DFT results

- CaScMo2O8 (I-4): r2SCAN+U atomic volume 11.8 Å³ per atom
- La4SbAs2Se (P2/m): r2SCAN+rVV10 atomic volume 30.4 Å³ per atom
- La12Zn5In (Immm): r²SCAN atomic volume 31.2 Å³ per atom
- La3N2I3 (Cmcm): r2SCAN+rVV10 atomic volume 29.2 Å³ per atom
- EuAgSb (P6_3/mmc): r2SCAN+rVV10 atomic volume 26.4 Å³ per atom; vs experiment: volume = 27.03 Å³/atom (diffraction)
- Ba6Pd2PtAu (R3): r²SCAN atomic volume 40.8 Å³ per atom
- Mn3FeN (Cmmm): r²SCAN atomic volume 12.1 Å³ per atom
- Mg14FeVO16 (P4/mmm): r2SCAN+U atomic volume 9.4 Å³ per atom
- MgCu4P2 (R-3m): r²SCAN atomic volume 13.7 Å³ per atom
- CaPdZn2 (Cmcm): r²SCAN atomic volume 18.7 Å³ per atom
- Cu6CrO8 (Pm-3): r2SCAN+U atomic volume 10.5 Å³ per atom
- NaSr3CoO6 (R-3c): r2SCAN+U atomic volume 13.4 Å³ per atom
- CaAl2B28 (P1): r²SCAN atomic volume 8.0 Å³ per atom
- LiNiPt2 (Cmmm): r²SCAN atomic volume 13.0 Å³ per atom
- Tl3Ce2YSe6 (C2/m): r2SCAN+rVV10 atomic volume 30.2 Å³ per atom
- LiCeNi4 (F-43m): r²SCAN atomic volume 13.5 Å³ per atom
- ZrNb2 (I4/mmm): r²SCAN atomic volume 19.7 Å³ per atom
- NaMg2RuH7 (P6_3/mmc): r²SCAN atomic volume 9.8 Å³ per atom
- C18H34Ge4S2 (P-1): r2SCAN+rVV10 atomic volume 10.8 Å³ per atom
- BiAlTaO6 (P312): r²SCAN atomic volume 11.9 Å³ per atom
- UHf3N4 (R-3m): r²SCAN atomic volume 12.3 Å³ per atom
- CrMnFe (P3m1): r²SCAN atomic volume 12.4 Å³ per atom
- Li2InSbBr6 (R-3): r2SCAN+rVV10 atomic volume 31.4 Å³ per atom
- K2MnIn2O6 (C2/m): r2SCAN+U atomic volume 14.5 Å³ per atom
- C3H11NO7P2Zn (P-1): r2SCAN+rVV10 atomic volume 8.9 Å³ per atom; vs experiment: volume = 9.20 Å³/atom (110 K, diffraction)
- Zr4RuRh (P4/mmm): r²SCAN atomic volume 19.1 Å³ per atom
- CaPt3O4 (Pm-3n): r²SCAN atomic volume 12.2 Å³ per atom
- Sc2AuAl3 (Pmm2): r²SCAN atomic volume 18.4 Å³ per atom
- TlGdOSe (P4/nmm): r2SCAN+rVV10 atomic volume 22.2 Å³ per atom
- FeRuIr (Imm2): r²SCAN atomic volume 13.3 Å³ per atom
- K2PuHfTe4 (P2/m): r2SCAN+rVV10 atomic volume 33.6 Å³ per atom
- FeNiIr2 (I4/mmm): r²SCAN atomic volume 12.9 Å³ per atom